Crystal  Symmetry  System  Method  Remark  V/N [A^3/atom]  observed
Si3Ge6C  R3m  +1% uniaxial strain along [0001]  PET-OMat-S (machine-learned potential)  -  20.5  -
Ga5N3P2  R3m  (0001)-plane biaxial strain: +1.5%  DFT (PBEsol)  -  14.9  -
V2W4C3N3  P3m1  -  r2SCAN meta-GGA  -  9.9  -
zinc silicon phosphide  Pna2_1  -1.5% [100] uniaxial strain  HSE06 hybrid DFT  -  18.9  -
Co5Ag3  P3m1  spin polarization neglected  r2SCAN meta-GGA  -  12.8  -
silver bismuth telluride  I-42d  -  N12-SX  -  38.5  AgBiTe2 (P-3m1): volume = 29.89 Å³/atom (diffraction)
nitrogen  Immm  under 1.5 GPa pressure  HSE06+D3  -  17.4  -
hcp Kr  P63/mmc  at 1.5 GPa  PET-OMat-S+D3(BJ) (machine-learned potential)  -  39.4  -
Cu2PtNiAl4  Fmm2  -  r2SCAN+rVV10  -  12.9  -
Ca2IrZnC  P4/mmm  under 15 GPa pressure  PET-OMat-S (machine-learned potential)  -  17.1  -
MnAu5  Pmmn  (100)-plane biaxial strain: +2.4%  DFT (PBEsol)  -  16.7  -
PbRuO3  Pnma  under 4 GPa pressure  r2SCAN meta-GGA  doubtful  12.1  -
LiSnNO  Pmmn  -  MACE-MPA-0 (machine-learned potential)  -  11.1  -
Mn3CoFe6Ni6  I4mm  +1.5% uniaxial strain along [001]  DFT (PBEsol)  -  11.0  -
ScCoGa5  P4/mmm  -  DFT (PBEsol)  -  15.5  -
PTeSe3  P21/m  at 6 GPa  r2SCAN meta-GGA  -  21.6  -
MoPd8  I4/mmm  (001)-plane biaxial strain: +0.75%  GFN1-xTB (tight binding)  -  16.1  -
ilmenite-type zinc metastannate  R-3  -3% [0001] uniaxial strain  r2SCAN meta-GGA  -  11.3  -
SnSi5N8  I-4  -  vdW-DF3-opt2  -  10.6  -
Ta2Si5C4Ge3  R3m  at 1 GPa  PET-OMat-S (machine-learned potential)  -  14.7  -
Pd12NiSn3  P4/mmm  -  DFT (PBEsol)  -  15.2  -
Al3P2As  C2/c  -  GFN1-xTB (tight binding)  -  16.9  -
Al3In3P2As3Sb  Pmm2  -  PET-OMAD-S (machine-learned potential)  -  25.4  -
Sr3Pb3N2Bi2  P-3m1  -  DFT (PBEsol)  -  26.9  -